Calculated properties

| Crystal | Space group | Functional | Remark | Result | measured |
|---|---|---|---|---|---|
| AsSe₄V | P6̄m2, No. 187 | DFT (LDA) | - | density of states within about 0.2 eV of the Fermi level 0.462 states/eV per atom; spin polarisation near the Fermi level -20.95 %; largest spin moment on one atom 0.823 μB | - |
| InN | - | DFT-PBE | without LO-TO splitting | highest zone-center phonon 538 cm-1 | InN (F-43m): highest zone-centre phonon 457 cm⁻¹ (film, Raman scattering) |